DFT results

As measured, GaAl2N3 (alloy, P63mc) has a band gap of 4.87 eV (film, optical transmittance and reflectance). Within LAK, GaAl<sub>2</sub>N<sub>3</sub> [P3m1, no. 156] is found to have a calculated energy band gap of 3.94 eV.

Within rev-vdW-DF2, NbWS<sub>2</sub>Se<sub>2</sub> [P-6m2, no. 187] ((0001) plane strained biaxially by +3%) is found to have a calculated energy band gap of 0.00 eV.

Experiment gives TiO2 (anatase, I41/amd) a band gap of 3.2 eV (bulk value). fluorite titanium dioxide [Fm-3m, no. 225] was studied in DFT (PBEsol), where its calculated energy band gap equals 1.07 eV.

Within GW (G0W0 from PBE), HfTi<sub>3</sub>O<sub>8</sub> [C2/m, no. 12] ((100) plane strained biaxially by +3%) is found to have a calculated energy band gap of 3.19 eV.